Calculated properties

Pd3InC (space group Pm-3m) by SevenNet-l3i5 (machine-learned potential) → volume 15.0 Å³ per atom
HfCuAg (space group I4mm) by vdW-DF-C09 → volume 16.3 Å³ per atom
SrNbNO2 (space group P4mm), +4.5% shear deformation between [100] and [001] by HSE → theoretical band gap 3.03 eV; vs experiment: unstrained SrNbNO2 (alloy, I4/mcm): band gap = 1.9 eV (optical absorption edge)
KNaSbH (space group P3m1) by vdW-DF2 → volume 30.8 Å³ per atom
PbGaAlSe4 (space group P4/nbm) by r²SCAN → electron effective mass 0.17 electron masses
V2Au (space group C2/m), -2.4% strain along the [001] axis, no transverse cell relaxation by PET-OMat-S (machine-learned potential) → energy relative to the unstrained cell 5.348 meV/atom, uniaxial stress, positive in tension -5.020 GPa
V3TiC4 (space group Cmmm) by GGA-PBEsol → bulk modulus 313 GPa
A15 Nb3Pt (space group Pm-3n) by r²SCAN → formation energy -0.47 eV per atom
Hf2SnSb3 (space group P-4m2), +2.25% biaxial (100) strain at constant perpendicular cell length by N12 → theoretical band gap 0.00 eV
Pb4ZnSe2Te3 (space group R3m) by GGA-PBEsol → formation energy -0.37 eV per atom
rock-salt InTe by r²SCAN → bulk modulus 46 GPa; vs experiment: bulk modulus = 69.7 GPa (6-coordinate)
Cd3Sn3S2Se4 (space group P-3m1), cell parameters taken from Pb3Sn3S2Se4 by r²SCAN (remark: without LO-TO splitting) → highest zone-center phonon 196 cm⁻¹